Eu2Cu(SO4)2(OH)4 (P21/c): theory against experiment

### Volume
| source | value | notes |
|---|---|---|
| measured | 10.97 Å³/atom | 293 K, diffraction |
| r²SCAN | 11.1 Å³/atom | calculated |
| r²SCAN+U | 11.05 Å³/atom | calculated |